When Y3ScO6 (space group R-3, #148) is calculated with HSE, the computed minimum direct band gap is 6.218 eV.
We ran HSE on InAlS3 (space group Cc, #9) and found that its computed minimum direct band gap is 2.925 eV.
When Ag5BrI4 (space group I4/mmm) (-1% biaxial strain in the (110) plane) is calculated with GGA-PBEsol, the computed minimum direct band gap is 1.942 eV.
When ordered SnSe0.5Te0.5 (space group P4/nmm, #129) (at the lattice parameters of Pb2SeTe) is calculated with HSE, the computed minimum direct band gap is 0.558 eV.
As measured, unstrained SiO2 (P42/mnm) has an optical gap of 8.75 eV (single crystal, 290 K, optical absorption threshold). When alpha-quartz SiO2 (space group P3221) (+2% biaxial strain in the (0001) plane) is calculated with DD-PBE0, the computed minimum direct band gap is 10.62 eV.
We ran DFT-LDA on K6O2Se (space group P-31m, #162) and found that its computed minimum direct band gap is 0.870 eV.
When Ti2ZrS4Se2 (space group P3m1) (on the lattice of Hf2ZrS4Se2) is calculated with HSE12, the computed minimum direct band gap is 1.165 eV.
We ran r²SCAN on Ge2STe (space group Cm) (remark: doubtful: it relaxed to a cell whose proportions differ from the given one's by over 8%) and found that its computed minimum direct band gap is 0.969 eV.